DFT results

B1 ZrC; vdW-DF2; shear modulus (isotropic average): 147 GPa; orientation-averaged Young's modulus: 355 GPa; isotropic Poisson's ratio: 0.203; C11: 399 GPa; C12: 99.3 GPa; C13: 99.3 GPa; vs observed: shear modulus 168 GPa (average shear modulus), Young's modulus 400 GPa (ceramic, typical value), Poisson's ratio 0.2 (face-centred cubic), C11 472 GPa (cubic, single crystal, 298 K), C12 98.7 GPa (rock salt, single crystal)
chalcopyrite ZnSiP2 (I-42d); PBEsol; shear modulus (isotropic average): 55.4 GPa; orientation-averaged Young's modulus: 139 GPa; isotropic Poisson's ratio: 0.251; C11: 144 GPa; C12: 64.4 GPa; C13: 68.7 GPa
wurtzite ZnS (P63mc); r2SCAN+D4; shear modulus (isotropic average): 35.3 GPa; orientation-averaged Young's modulus: 92.4 GPa; isotropic Poisson's ratio: 0.309; C11: 130 GPa; C12: 61.1 GPa; C13: 46.7 GPa; vs observed: shear modulus 33.3 GPa (single crystal), Young's modulus 87.3 GPa (single crystal), Poisson's ratio 0.31 (single crystal), C11 131.2 GPa, C12 59 GPa (single crystal, ultrasonic), C13 50.9 GPa
3R-CuCrO2; r²SCAN; shear modulus (isotropic average): 60.0 GPa; orientation-averaged Young's modulus: 161 GPa; isotropic Poisson's ratio: 0.345; C11: 236 GPa; C12: 82.1 GPa; C13: 139 GPa; vs observed: C11 242 GPa (experimental value quoted from Aktas et al.)